First-principles data

According to DFT-PBE, cubic Co in Fm-3m has a density of states within about 0.4 eV of the Fermi level of 1.147 states/eV per atom, a spin polarisation near the Fermi level of -68.72 %, a shear modulus (Hill average) of 99.21 GPa, a Young's modulus (Hill average) of 256.2 GPa, an elastic constant C11 of 283.7 GPa and an elastic constant C12 of 164.6 GPa. Experimentally, Co (Fm-3m) has a Young's modulus of 199.7 GPa (β (fcc), 298 K), a C11 of 225 GPa (298 K) and a C12 of 160 GPa (298 K). Experimentally, Co (P63/mmc) has a shear modulus of 80 GPa (298 K).

According to DFT-PBE, the (11-20) surface of AuAg in R-3m (5.9 Å film) has a surface energy of 0.9 J/m2.